DFT results

Calculations on hcp Cd (uniaxially strained by +0.75% along [11-20]) with PET-MAD-S 1.6 (machine-learned potential) yield a mean atomic volume of 22.2 Å^3/atom. In the lab, unstrained Cd (P63/mmc) shows a volume of 21.59 Å³/atom (diffraction).

Calculations on ordered Si2.5Ge0.5C2 in P3m1, No. 156 with MACE-MPA-0 (machine-learned potential) yield a mean atomic volume of 12.5 Å^3/atom.

With revPBE, we obtain for SnTiO2Se in Pmm2 (at 20 GPa) a mean atomic volume of 14.6 Å^3/atom.

With DFT-PBEsol, we obtain for ZrSi2O6 in C222 a mean atomic volume of 17.2 Å^3/atom.

With PET-OMat-S (machine-learned potential), we obtain for RhAl3 in Pm-3m (-2% uniaxial strain along [111]) a mean atomic volume of 14.4 Å^3/atom.

Calculations on SiO2 in C2 with Vashishta (force field) yield a mean atomic volume of 16.9 Å^3/atom. In the lab, SiO2 (P3121) shows a volume of 12.58 Å³/atom (diffraction).

With PBE+D4, we obtain for In3P2Sb in P3m1, No. 156 a mean atomic volume of 28.8 Å^3/atom.

Calculations on Ta3Zn in Pmm2, No. 25 with DFT-PBEsol yield a mean atomic volume of 17.0 Å^3/atom.

Calculations on FK3Te in Pm-3m, No. 221 (+1.2% biaxial strain parallel to (001)) with DFT-PBEsol yield a mean atomic volume of 29.0 Å^3/atom.

With SevenNet-0 (machine-learned potential), we obtain for ordered Sn0.25Si0.75 in Cm, No. 8 a mean atomic volume of 23.3 Å^3/atom.

Calculations on In4PAs2Sb in P3m1 (P3m1 order with 20% unlike pairs) with PET-MAD-S 1.6+D3(BJ) (machine-learned potential) yield a mean atomic volume of 28.8 Å^3/atom.

With DFT-PBEsol, we obtain for ordered Zr0.5Ti0.5Si2 in Amm2, No. 38 (uniaxially strained by +1% along [010]) a mean atomic volume of 15.4 Å^3/atom.